{"compound": "Ag1 Au1 Bi1 Cl6 Tl1", "space_group": "R3", "method": "DFT-r2SCAN", "effective mass of electrons [m_0]": 0.82}
{"compound": "hexagonal close-packed Ar", "system": "at 4 GPa", "method": "GW (G0W0 from r2SCAN)", "calculated energy band gap [eV]": 13.48, "experiment": "Ar (Fm-3m) at ambient pressure: band gap 14.2 eV (exciton series limit in absorption and reflection)"}
{"compound": "Ca1 S2 Sn1", "space_group": "P4/mmm", "system": "+3% biaxial strain in the (001) plane, other dimensions held", "method": "B3LYP", "energy difference ΔE with respect to the unstrained lattice [meV per atom]": 16.54, "average in-plane normal stress (+ tensile, − compressive) [GPa]": 3.452}
{"compound": "Au1 Br1 Cs2", "space_group": "P4/mmm", "method": "SevenNet-l3i5 (machine-learned potential)", "bulk modulus K [GPa]": 13}
{"compound": "As3 N1 Y4", "space_group": "Pm-3m", "method": "DFT-PBEsol", "Debye temperature derived from elastic moduli [K]": 395.0}
{"compound": "Hg3SeTe2", "space_group": "I-4m2", "system": "-2.25% uniaxial strain along [100]", "method": "PET-OMAD-S (machine-learned potential)", "V/N [A^3/atom]": 32.4}
{"compound": "Ac1 Cu1 O6 Te1", "space_group": "P312", "method": "mBEEF", "remark": "doubtful: it includes the strain energy of another functional's geometry", "formation energy from the elements [eV per atom]": -1.92}
{"compound": "Cu3 Hf1", "space_group": "Pm-3m", "method": "DFT-PBEsol", "electronic density of states near the Fermi level (within about 0.2 eV) [states/eV per atom]": 1.030, "average Fermi velocity [10⁵ m/s]": 3.381}
{"compound": "Mo1 Nb1 Ru1", "space_group": "P3m1", "method": "SevenNet-l3i5 (machine-learned potential)", "formation energy from the elements [eV per atom]": -0.16}
{"compound": "Fe2 Ga3 Ti3", "space_group": "P-62m", "method": "DFT-HSE06", "V/N [A^3/atom]": 14.2}
{"compound": "Au2 La1 Pt1", "space_group": "I4/mmm", "method": "DFT-HSE06", "remark": "without LO-TO splitting", "highest phonon wavenumber at q = 0 (without LO–TO splitting) [cm⁻¹]": 147}
{"compound": "Cu2 In1 Sn4", "space_group": "R-3m", "system": "-1% biaxial strain in the (11-20) plane", "method": "optB86b-vdW", "electronic density of states near the Fermi level (within about 0.2 eV) [states/eV per atom]": 0.386}